Within r2SCAN meta-GGA, Pd<sub>2</sub>CuSn<sub>4</sub> in R-3m (+1.8% [0001]/[1-100] shear strain) is found to have a lowest Γ-point phonon frequency excluding acoustic modes (imaginary reported as negative) of 49.29 1/cm. CdIn2S4 in I-42m (+3% shear strain between [001] and [100]) was studied in r2SCAN meta-GGA (remark: without LO-TO splitting), where its top zone-centre optical mode equals 326 1/cm. In the lab, unstrained CdIn2S4 (spinel, Fd-3m) shows a highest zone-centre phonon of 366 cm⁻¹ (300 K, A1g, Raman). Within r2SCAN+SOC, Pt<sub>5</sub>SnSi in P4/mmm is found to have a D(E) averaged from about 0.2 eV below to about 0.2 eV above E<sub>F</sub> of 0.154 states/eV per atom. Within DFT (PBEsol), CaRhO<sub>6</sub>Br in P312 is found to have an elastic-constant Debye temperature T<sub>D</sub> of 488.2 K. Within r2SCAN meta-GGA, KLuO2 in R3m is found to have a lowest Γ-point phonon frequency excluding acoustic modes (imaginary reported as negative) of 93.74 1/cm, an isotropic average of the lattice thermal conductivity tensor at room temperature of 12.16 W/(m K), a lattice thermal conductivity perpendicular to the c axis at room temperature of 15.82 W/(m K), a c-axis component of the lattice thermal conductivity tensor at room temperature of 4.830 W/(m K) and a κ<sub>l</sub>,avg (300 K, no isotope scattering) of 12.24 W/(m K). Mg2PtO4 in Cmmm was studied in DFT (PBEsol) (remark: without LO-TO splitting), where its top zone-centre optical mode equals 589 1/cm. Within r2SCAN meta-GGA, BaPdZnGa in R3m is found to have a cell length a of 4.426 Å, a c lattice constant of 17.40 Å, a mass density of 6.393 g/cc and an average nearest-neighbor distance of 2.755 Å. GePbSi<sub>2</sub>C<sub>3</sub>Sn in Cm was studied in HSE06 hybrid DFT, where its excess enthalpy over a mechanical mixture of Cm GeSi<sub>3</sub>C<sub>3</sub>Sn and Cm GePb<sub>3</sub>C<sub>3</sub>Sn equals 65.20 meV per atom. Within rVV10, ZrHf<sub>2</sub>Se<sub>4</sub>Te<sub>2</sub> in P3m1 (using the ZrPt<sub>2</sub>Se<sub>4</sub>Te<sub>2</sub> cell parameters) is found to have a D(E) averaged from about 0.2 eV below to about 0.2 eV above E<sub>F</sub> of 0.213 states/eV per atom. Within SCAN, Ga<sub>2</sub>NAs in P3m1 ((0001)-plane biaxial strain: -0.5%) is found to have a D(E) averaged from about 0.2 eV below to about 0.2 eV above E<sub>F</sub> of 0.121 states/eV per atom, an E<sub>strained</sub> − E<sub>unstrained</sub> of 0.381 meV per atom and an avg. in-plane stress (+ = tension) of -1.100 GPa. Within r2SCAN meta-GGA, ScCoPtAg in Pmmm is found to have a magnetization M of 0.28 μB per atom. HfNi<sub>2</sub>P<sub>2</sub> in P-3m1 (using the TaNi<sub>2</sub>P<sub>2</sub> cell parameters) was studied in DFT (PBEsol), where its D(E) averaged from about 0.2 eV below to about 0.2 eV above E<sub>F</sub> equals 0.700 states/eV per atom, its direction-averaged Drude plasma frequency equals 5.606 eV, its in-plane Drude plasma frequency equals 5.457 eV, its c-axis Drude plasma frequency equals 5.891 eV, its ⟨ρλ⟩ (orientational average) equals 7.776 10⁻¹⁶ Ω m² and its basal-plane ρλ equals 8.063 10⁻¹⁶ Ω m². Within r2SCAN+SOC, Ca<sub>3</sub>Zn<sub>3</sub>BiSb<sub>2</sub>H<sub>3</sub> in R3 is found to have an E<sub>form</sub> of -0.60 eV atom⁻¹. Cs<sub>2</sub>KAlH<sub>6</sub> in Fm-3m was studied in DFT (PBEsol), where its m<sub>e</sub>* equals 0.37 m_0. Co<sub>3</sub>Ni in Pm-3m (external pressure of 6 GPa) was studied in DFT-LDA, where its D(E) averaged from about 0.2 eV below to about 0.2 eV above E<sub>F</sub> equals 1.074 states/eV per atom, its spin polarization near the Fermi level equals -63.92 % and its highest spin moment of any atom equals 1.566 μB. Ba<sub>2</sub>CaGaO in P4/mmm was studied in vdW-DF3-opt1, where its average volume per atom equals 27.8 Å³/atom. Within DFT (PBEsol), Cd<sub>2</sub>Zn<sub>3</sub>Se<sub>3</sub>Te<sub>2</sub> in R3m ((11-20)-plane biaxial strain: +1%) is found to have a lowest Γ-point phonon frequency excluding acoustic modes (imaginary reported as negative) of 25.48 1/cm. Ta<sub>2</sub>W<sub>3</sub>Mn in R-3m (using the Ta<sub>2</sub>V<sub>3</sub>Mn cell parameters) was studied in DFT (PBEsol), where its calculated bandgap equals 0.00 eV. Within HSEsol, SnHfSi<sub>2</sub>O<sub>8</sub> in Cmmm is found to have a calculated bandgap of 4.65 eV. Within PET-MAD-S 1.6+D3(BJ) (machine-learned potential), MgZnPb<sub>2</sub>Br<sub>8</sub> in C2/m (under uniaxial strain of -4.5% in the [010] direction) is found to have a lowest Γ-point phonon frequency excluding acoustic modes (imaginary reported as negative) of 28.92 1/cm. Within r2SCAN meta-GGA, Mg<sub>4</sub>Cd<sub>2</sub>TeSe<sub>5</sub> in P1 is found to have a lowest Γ-point phonon frequency excluding acoustic modes (imaginary reported as negative) of 42.45 1/cm, an average high-frequency dielectric constant of 4.997 and a n<sub>∞</sub> (orientational average) of 2.235. Within r2SCAN meta-GGA, Al<sub>5</sub>P<sub>2</sub>Sb<sub>3</sub> in R3m is found to have a mass density of 3.635 g/cc, an average nearest-neighbor distance of 2.492 Å, a cell length a of 4.166 Å and an average of the 4 shortest interatomic distances from the Al site of 2.558 Å. LiYPtSi in F-43m was studied in MACE-MPA-0 (machine-learned potential), where its bulk modulus B equals 114 GPa. Within DFT (PBEsol), LiGaSeS in I2<sub>1</sub>2<sub>1</sub>2<sub>1</sub> ((001)-plane biaxial strain: +1.5%, cell clamped out of plane) (remark: without LO-TO splitting) is found to have a top zone-centre optical mode of 340 1/cm. NaCu<sub>3</sub>Se<sub>2</sub> in P-3m1 was studied in PET-OMAD-S (machine-learned potential), where its bulk modulus B equals 23 GPa. Pb4CdSnS6 in P-3m1 was studied in r2SCAN meta-GGA (remark: without LO-TO splitting), where its top zone-centre optical mode equals 245 1/cm. Within DFT (PBEsol), Y<sub>2</sub>BiSbTe<sub>6</sub> in Pm is found to have a shear modulus (VRH average) of 17.90 GPa, an E<sub>Hill</sub> of 47.40 GPa, a Voigt-Reuss-Hill Poisson ratio ν<sub>VRH</sub> of 0.324, a longitudinal wave velocity of the polycrystalline aggregate of 3.195 km s⁻¹ and a polycrystalline shear wave velocity of 1.631 km s⁻¹. Zr<sub>2</sub>Sn in I4/mcm was studied in PET-MAD-S 1.6 (machine-learned potential), where its shear modulus (VRH average) equals 60.46 GPa, its E<sub>Hill</sub> equals 151.0 GPa, its C<sub>11</sub> equals 170.9 GPa, its C<sub>12</sub> equals 65.10 GPa, its C<sub>13</sub> equals 56.58 GPa and its C<sub>33</sub> equals 205.7 GPa. Within DFT-LDA, β-tellurium trioxide ((10-10)-plane biaxial strain: +1.6%) is found to have an E<sub>strained</sub> − E<sub>unstrained</sub> of 4.571 meV per atom and an avg. in-plane stress (+ = tension) of 4.372 GPa. Within PBEsol+DMFT, NiGaSb in R-3m is found to have a largest paramagnetic-state d-shell local moment at long times of 0.044 μB, a maximum equal-time d-shell moment of 0.963 μB and a mass enhancement factor of 1.117. Within DD-r2SCANH, LiSrAs in P4/nmm is found to have a calculated smallest valence-to-conduction band gap at the same k-point of 1.652 eV. Within r2SCAN meta-GGA, zircon-type hafnium orthosilicate ((100)-plane biaxial strain: +2%) is found to have a c lattice constant of 6.091 Å, a mass density of 6.744 g/cc, an average nearest-neighbor distance of 1.714 Å, a minimum first-shell distance around Si of 1.635 Å, a maximum first-shell bond length around silicon of 1.638 Å and an ε<sub>⊥</sub> (normal to the (100) plane) of -0.988 %. In the lab, HfSiO4 (zircon-type tetragonal, I41/amd) shows a = 6.572, c = 5.963 Å (earlier structure determination). In the lab, unstrained HfSiO4 (hafnon, zircon type, I41/amd) shows a density of 7 g/cm³.